At the LAK level, GaInPAs (P-4m2, no. 115) shows a conduction-band effective mass of 0.07 m₀.

According to r2SCAN+D3(BJ), AgAlOSe (Pmm2) has a D(E) averaged from about 0.2 eV below to about 0.2 eV above E_F of 0.124 states/eV per atom.

At the LDA level, ScAlO3 (R32) shows a formation energy of -3.64 eV/atom.

As measured, unstrained KCl (Fm-3m) has a volume of 31.08 Å³/atom (298 K, diffraction). At the GGA-PBE level, rock-salt KCl (Fm-3m) (-3.6% biaxial strain in the (001) plane) shows an average volume per atom of 30.6 Å³ per atom.

Measurements on unstrained Cu2FeGeS4 (I-42m) find an ordered moment of 3.5 μB (for Fe, 4.2 K, powder neutron diffraction). At the GGA-PBE level, Cu2FeGeS4 (I-42m) (-0.8% uniaxial strain along [001]) (remark: not the ground state) shows a D(E) averaged from about 0.2 eV below to about 0.2 eV above E_F of 0.234 states/eV per atom, a DOS spin polarization near E_F of -51.67 %, a highest spin magnetic moment among all atomic sites of 2.993 μ_B, an elastic strain energy of 0.209 meV/atom and a uniaxial stress (+ tensile, − compressive) of -0.462 GPa.

At the GGA-PBEsol level, the lead zirconium titanium oxide Pb3ZrTi2O9 (Pm, no. 6) shows a lattice parameter a of 5.785 Å, a b-axis lattice constant of 3.967 Å, a cell length c of 8.937 Å, a ρ of 8.005 g cm⁻³, an average nearest-neighbour interatomic distance of 2.023 Å and an angle between the a and c axes of the conventional cell of 105.6 degrees.

At the PW91 level, Fe2PtNi (P3m1) shows a D(E) averaged from about 0.2 eV below to about 0.2 eV above E_F of 1.010 states/eV per atom, a Fermi-surface average of v_F of 2.902 10⁵ m/s, a DOS spin polarization near E_F of -63.79 % and a highest spin magnetic moment among all atomic sites of 2.756 μ_B.

As measured, Te (P3121) has a bulk modulus of 23 GPa (298 K). At the LDA level, tellurium (Cmmm, no. 65) shows a bulk modulus of 59 GPa.

According to GGA-PBEsol, PdAuSn8 (C222) (-2.25% biaxial strain in the (001) plane, other dimensions held) has a D(E) averaged from about 0.2 eV below to about 0.2 eV above E_F of 0.349 states/eV per atom and an average of the two in-plane principal stresses (tension taken as positive) of -4.209 GPa.

In experiments on Cu (cubic, Fm-3m) at ambient pressure, the density is 8.96 g/cm³ (298 K). According to GGA-PBEsol, Cu (Im-3m) (at 9 GPa) has a ρ of 9.770 g cm⁻³, an average nearest-neighbour interatomic distance of 2.412 Å and a minimum Cu–neighbor distance d_min of 2.412 Å.

At the GGA-PBEsol level, the lead silicide Pb3Si5 (Amm2, no. 38) shows a D(E) averaged from about 0.2 eV below to about 0.2 eV above E_F of 0.242 states/eV per atom.

As measured, SnS2 (phase not stated) has a band gap of 2.18 eV (bulk). According to HSE06@PBE, tin disulfide (Fd-3m, no. 227) has a computed E_gap of 1.86 eV.

According to PBE+D3(BJ), MoSSe (P-6m2) has an average volume per atom of 18.4 Å³ per atom.

According to rVV10, BN (P-6m2) has a lowest zone-centre optic mode frequency (negative when imaginary) of 47.02 cm^-1.

According to MACE-MPA-0 (machine-learned potential), Na6AsPSe8 (P-4) (+0.75% biaxial strain in the (001) plane) (remark: doubtful) has an average volume per atom of 26.1 Å³ per atom.

According to GGA-PBE, the praseodymium vanadium arsenide Pr5V2As6 (Pbam, no. 55) has a lattice parameter a of 11.78 Å, a b-axis lattice constant of 13.67 Å and a cell length c of 4.088 Å.

According to GGA-PBE, magnesium (Fm-3m, no. 225) (remark: doubtful) has a Fermi-surface average of v_F of 11.55 10⁵ m/s and a ΔE relative to P63/mmc of -1.72 meV/atom.

As measured, BaSrTi2O6 (alloy, Pm-3m) has a smallest direct gap of 3.96 eV (film, optical transmittance). According to HSEsol, BST50 (P4/mmm, no. 123) has a computed direct gap E_g,dir of 3.261 eV.

According to LAK, Cd2SeTe (P3m1, no. 156) (ε_biax = +1.6% in the (0001) plane, all other strains zero) has a computed direct gap E_g,dir of 0.934 eV.

Measurements on Ti (Im-3m) find a volume of 17.68 Å³/atom (298 K, diffraction). According to GFN1-xTB (tight binding), Ti (Im-3m) has an average volume per atom of 17.8 Å³ per atom.

At the GGA-PBE level, the barium titanium tin oxide Ba2TiSnO6 (P4mm, no. 99) (ε_biax = +1% in the (001) plane, all other strains zero) shows a conduction-band effective mass of 0.50 m₀.

According to GGA-PBE, GeSi3 (P3m1) (on the lattice of SnSi3) has an average nearest-neighbour interatomic distance of 2.484 Å and an average distance from the Ge site to its 4 nearest neighbors of 2.513 Å.

At the PBE0 level, AuSbO2 (P3m1, no. 156) shows a computed direct gap E_g,dir of 2.990 eV.

According to GGA-PBEsol, CdPbSSe (P3m1, no. 156) has a computed direct gap E_g,dir of 1.155 eV.